Computed values

Ag3GaSnO5 in P-1 by r2SCAN+rVV10 -> ΔE_f -1.19 eV/atom
NiCu2O3 in #2 by r2SCAN+U -> V/N 10.0 Å³/atom
Cu2BiNaF8 in #97 by r2SCAN+U -> mass per unit volume 5.53 g/cm3, decomposition energy ΔE_d (compound minus competing phases) -8 meV/atom
Y2O3 (yttrium oxide) in #70 by the learned potential PET-MAD, at its own relaxed structure and not DFT's -> volume V after geometry optimisation with a machine-learned force field 16.29 Å³/atom, formation energy from a machine learning potential at its own optimized geometries -3.678 eV/atom, MLIP energy above competing phases (MLIP-relaxed structures) 216 meV/atom; vs expt.: Y2O3 (Ia-3): volume = 15.07 Å³/atom (298 K, diffraction), formation enthalpy = -1906.7 kJ/mol, or -3.9523 eV/atom
As2Te3 (arsenic telluride) in #161, orbitals: As Te by r2SCAN+D4 -> exfoliation energy normalised by in-plane area 16.1 meV/Å^2, monolayer VBM As(s) fraction 0.00 %, As p-orbital character of the VBM in the freestanding monolayer 10 %, monolayer VBM Te(s) fraction 0.00 %, Te p-orbital character of the VBM in the freestanding monolayer 88 %, As s-projected share of the lowest unoccupied states of the isolated monolayer 6 %
Al5In4Be4LiSi6N20 in #7, (010) surface by r²SCAN -> specific surface energy 1.72 J/m2
AuSr3PO2 in #143 by r²SCAN -> mass per unit volume 5.94 g/cm3, decomposition energy ΔE_d (compound minus competing phases) 143 meV/atom, atomization energy per atom 4.56 eV/atom, N(E_F) 0.13 per eV per atom
In4(C4H10S)F12·H2O in P1 by HSE06 -> theoretical minimum direct energy gap 3.84 eV, theoretical band gap including spin-orbit coupling 3.84 eV
CoNb in #166 by r²SCAN (remark: the magnetic order is undecided) -> magnetization M 0.33 μ_B/atom
Ir24Ho8B5 in #166 by r²SCAN -> mass per unit volume 17.86 g/cm3, decomposition energy ΔE_d (compound minus competing phases) 38 meV/atom, N(E_F) 0.39 per eV per atom
NiTeSe5 in P21/m by r2SCAN+rVV10 -> V/N 23.9 Å³/atom
C3Sb5As in Cmm2 by r2SCAN+rVV10 -> mass per unit volume 6.10 g/cm3, decomposition energy ΔE_d (compound minus competing phases) 651 meV/atom, atomization energy per atom 3.81 eV/atom
YLaH4 in #129 by HSE06 -> theoretical E_gap 0.00 eV
ZnSiN2 in P41212 by r²SCAN -> ΔE_f -0.92 eV/atom
Mo12CoZn7Cd4O48 in #1 by r2SCAN+U -> ΔE_f -1.86 eV/atom
FeMoSi in #62 by r²SCAN -> G 101 GPa, Young's modulus 260 GPa
WAlLa2N5 in #19 by r²SCAN -> theoretical E_gap 2.84 eV
La2BaGe5 in #43 by HSE06 -> magnetization M 0.00 μ_B/atom
TiMg4N4 in #2 by r²SCAN -> G 76 GPa, Young's modulus 190 GPa
Mo2B2O9 in #5 by r²SCAN -> V/N 13.2 Å³/atom
Mg2Cr2S5 in C2/m by r2SCAN+rVV10 (remark: the magnetic order is undecided) -> max. atomic moment 2.79 Bohr magnetons, μ_0M_s 0.37 T, ferromagnetic stabilization energy relative to the lowest competing magnetic order 0.0 meV per magnetic atom
Cu3Si2Bi3 in #162 by r2SCAN+rVV10 -> V/N 21.1 Å³/atom
AlSiSe in #166 by r2SCAN+rVV10 -> G 24 GPa, Young's modulus 60 GPa
Ta2Zn4N in R-3m by r²SCAN -> magnetization M 0.00 μ_B/atom